Simulation summary

Within PBEsol, LuTaO4 (P-4m2) is found to have a hole mass (harmonic mean over directions) of 1.485 m_e. Within r2SCAN, beta-CrPO4 (Cmcm) (-1.5% equibiaxial strain in (001)) (remark: not the ground state) is found to have a longest distance from P to its first shell of neighbours of 1.569 Å and a strain normal to the (001) plane of 1.292 %. Within r2SCAN, MgCd4ZnS6 (P3m1) (-2.4% equibiaxial strain in (10-10)) is found to have a hole mass (harmonic mean over directions) of 0.545 m_e, an energy relative to the unstrained cell of 7.968 meV/atom and a mean in-plane stress, positive in tension of -2.103 GPa. beta-In2Se3 was studied in LDA (VWN), where its density of states within about 0.2 eV of the Fermi level equals 0.092 states/eV per atom. Within PBE, a nanosheet of MoSTe (lattice fixed to that of HfSTe) is found to have a mean distance to the nearest neighbour of 2.572 Å, a height between the outermost atoms of 2.870 Å and a mean distance from the Mo site to its 3 nearest neighbours of 2.430 Å. Within r2SCAN, ordered InTe0.5S0.5 (Ima2) ([100], [010] shear strain component = +6.75%) is found to have an energy relative to the unstrained cell of 3.741 meV/atom and a shear stress of 0.845 GPa. Within PET-OMAD-S (machine-learned potential), InGaAsSb (Pm) is found to have an energy of formation of -0.15 eV per atom. rock-salt NaH (under uniaxial strain of +2.4% in the [001] direction, other dimensions fixed) was studied in LDA, where its mean electron mass equals 0.45 electron masses. Ga7AlP8 (P3m1) was studied in RPBE, where its volume equals 21.8 Å³ per atom. MnTe (Fm-3m) was studied in PBE (remark: not the ground state), where its density of states within about 0.2 eV of the Fermi level equals 0.669 states/eV per atom, its mean Fermi velocity equals 5.252 10⁵ m/s, its spin polarisation near the Fermi level equals -26.52 % and its largest spin moment on one atom equals 3.969 μB. As measured, MnTe (NiAs type, P63/mmc) has an ordered moment of 5 μB (for Mn). Within WC, Sn2Si2Ge3C (Fmm2) is found to have a computed band gap of 0.00 eV. Rb2Cu2SeTe (P4mm) was studied in HSE06, where its computed smallest direct gap equals 1.427 eV. Within PBEsol, CuAl2-type Ta2Ni is found to have a volume of 15.2 Å³ per atom. When it is measured, the volume is 15.55 Å³/atom (diffraction). Within AM05, a nanosheet of VSnS2Se2 is found to have a computed band gap of 0.00 eV. MoO2 (Fd-3m) was studied in rev-vdW-DF2, where its density of states within about 0.4 eV of the Fermi level equals 0.635 states/eV per atom. Within r2SCAN, paraelectric LiNbO3 (R-3c) (remark: doubtful: it includes the strain energy of another functional's geometry) is found to have an energy of formation of -2.83 eV per atom. Experimentally, LiNbO3 (R3c) has a formation enthalpy of -1338 kJ/mol. Within rev-vdW-DF2, MnSnCl6 (R3) (+2% equibiaxial strain in (0001)) is found to have a mean electron mass of 1.13 electron masses. Fe2PdNiB2 (Cm) ([100], [010] shear strain component = +2.25%) was studied in PBEsol, where its computed band gap equals 0.00 eV. A sheet of Zr2TaNbS4Se4 (+0.75% biaxial strain in its plane) was studied in GFN1-xTB (tight binding), where its density of states within about 0.2 eV of the Fermi level equals 1.050 states/eV per atom, its energy relative to the unstrained cell equals 0.843 meV/atom and its mean in-plane stress, positive in tension equals 0.384 N/m. A nanosheet of ordered W0.5Mo0.5Se2 (in-plane uniaxial ε = -0.75%, ⊥ shortest lattice translation) was studied in PBEsol, where its transverse strain in the plane equals 0.147 %. Within PBE+D3(BJ), As2Se3 (R-3m) is found to have a density of 5.738 g/cm³, a mean distance to the nearest neighbour of 2.658 Å, a lattice constant a of 3.772 Å, a lattice constant c of 27.25 Å and a mean distance from the As site to its 6 nearest neighbours of 2.706 Å. Measurements on As2Se3 (monoclinic, P21/c) find a density of 4.85 g/cm³ (single crystal, 293 K). Within HSE06, BaTiV2O8 (I-4m2) is found to have a computed smallest direct gap of 2.949 eV. MnFe2Ni9 (P-3m1) (-1.5% equibiaxial strain in (0001)) was studied in r2SCAN, where its net moment equals 1.33 μB per atom. GeSi2N4 (Pm) (at 20 GPa) was studied in PBE (remark: without LO-TO splitting), where its top optical phonon equals 1089 cm⁻¹.